## ZrFe4Au (F-43m)
r2SCAN results
remark: without LO-TO splitting
highest phonon wavenumber at q = 0 (without LO–TO splitting): 356 cm^-1

## L21 TiNi2In
PET-OMat-S (machine-learned potential) results
remark: without LO-TO splitting
highest phonon wavenumber at q = 0 (without LO–TO splitting): 215 cm^-1

## TeO2 (#43)
r2SCAN results
remark: without LO-TO splitting
highest phonon wavenumber at q = 0 (without LO–TO splitting): 757 cm^-1
experimental value: TeO2 (alpha-TeO2 tetragonal, P41212): highest zone-centre phonon 784 cm⁻¹ (single crystal, polarized Raman)

## LaIrAl6 (#123)
PET-OMAD-S (machine-learned potential) results
remark: without LO-TO splitting
highest phonon wavenumber at q = 0 (without LO–TO splitting): 405 cm^-1

## Ca2Os2Ge2C (#12), +2.4% shear deformation between [010] and [001]
PBEsol results
remark: without LO-TO splitting
highest phonon wavenumber at q = 0 (without LO–TO splitting): 946 cm^-1

## Sc3NiCu2 (#65), -3% (001) biaxial strain
PET-OMat-S (machine-learned potential) results
remark: without LO-TO splitting
highest phonon wavenumber at q = 0 (without LO–TO splitting): 243 cm^-1

## MgLa2FeO6 (#148)
PBEsol results
remark: without LO-TO splitting
highest phonon wavenumber at q = 0 (without LO–TO splitting): 715 cm^-1

## Ga2Al2PSb3 (#156)
PBEsol results
remark: without LO-TO splitting
highest phonon wavenumber at q = 0 (without LO–TO splitting): 409 cm^-1